Calculated properties

MACE-MPA-0 (machine-learned potential) gives PdNi (R-3m) a heat of formation of 0.1 eV/atom.
GGA-PBEsol gives InGa2AlSb2As2 (Cm) (remark: doubtful: it includes the strain energy of another functional's geometry) a heat of formation of -0.2 eV/atom.
GGA-PBEsol predicts that HfTi$_{2}$VO$_{8}$ (Cmm2) has a density of states within about 0.4 eV of the Fermi energy of 0.310 states/eV per atom, a spin polarisation of the electronic states near the Fermi level of 86.88 % and a maximum local spin moment of 0.715 μB.
MACE-MPA-0 (machine-learned potential) predicts that a neutral O interstitial in CsKBr2 (R-3m) (28-atom cell, from the pure elements) has a ΔE$_{f}$ of 0.6 eV.
PET-MAD-S 1.6 (machine-learned potential) predicts that neutral Al on the As site (site 6 of 8) in ordered Ga$_{0.75}$Al$_{0.25}$As (Pm) (relative to the pure elements, supercell of 32 atoms) has a ΔE$_{f}$ of 3.4 eV.
PET-MAD-S 1.6+D3(BJ) (machine-learned potential) predicts that ZrSn$_{3}$Se$_{7}$S (Cm) has an arithmetic mean of the Voigt and Reuss shear moduli of 18.94 GPa, a Young's modulus (Voigt–Reuss–Hill average) of 48.04 GPa, a highest zone-center phonon frequency of the computed cell of 304.4 cm-1, a mixing energy relative to ZrSn$_{3}$Se$_{8}$ and ZrSn$_{3}$S$_{8}$ in the P-3m1 structure of -1.881 meV atom⁻¹ and a Poisson's ratio ν$_{H}$ in the Hill approximation of 0.268.
SevenNet-l3i5 (machine-learned potential) gives GeSiO4 (P21) a heat of formation of -2.2 eV/atom.
revPBE gives a slab cut parallel to the (001) plane of Ag (silver) (thickness of about 12 Å, with substitution of the outermost Ag by Pt) a WF of 5.6 eV.
LDA predicts that a RuNi(100) slab (C2/m) (t$_{film}$ = 8.3 Å) has a theoretical energy gap of 0.0 eV.
SevenNet-l3i5 (machine-learned potential) predicts that the (110) surface of PtAl (P4/mmm) (9.1 Å film) has a surface energy of 1.0 J/m^2.
WC gives the (111) surface of NiSi$_{2}$ (nickel disilicide) (Fm-3m) (t$_{film}$ = 6.3 Å) (remark: doubtful: it includes the strain energy of another functional's geometry) a surface energy of 1.2 J/m^2.
r2SCAN+SOC predicts that a Bi substitutional on Mo (site 2 of 2) in delta-molybdenum mononitride (P6$_{3}$mc) (1-in-16 replacement) has a density of states within about 0.4 eV of the Fermi energy of 0.429 states/eV per atom.
PET-OMAD-S (machine-learned potential) predicts that PbSi$_{2}$Ge$_{3}$ (Pmn2$_{1}$) has a bulk modulus of 60 GPa.
HSE06@PBE gives a SnGe$_{4}$Se$_{2}$Te$_{3}$(010) slab (Cm) (t$_{film}$ = 4.1 Å) an electron affinity of 3.7 eV.
GGA-PBE gives a Ga substitutional on Zn (site 6 of 6) in Zn$_{6}$STe$_{5}$ (Cm) (1-in-18 replacement) a unit-cell parameter a of 15.92 Å, a unit cell dimension b of 4.295 Å, a c-axis length of 10.26 Å, a ⟨d$_{NN}$⟩ (dopant site, 4-fold coordination) of 2.779 Å and a change in average atomic volume of 1.129 %.
GGA-PBEsol predicts that the (10-10) surface of NiAl (R-3m) (6.2 Å film) has a WF of 4.4 eV. When NiAl (CsCl structure (B2), Pm-3m) is measured, the work function is 4.81 eV ((110) face, photoemission low-energy cutoff).